Calculations on Ge2SeS (Pmc21) with hybrid DFT (HSE06) yield a computed band gap of 1.38 eV. Measurements on Ge2SeS (alloy, Pnma) find a band gap of 1.28 eV (optical absorption).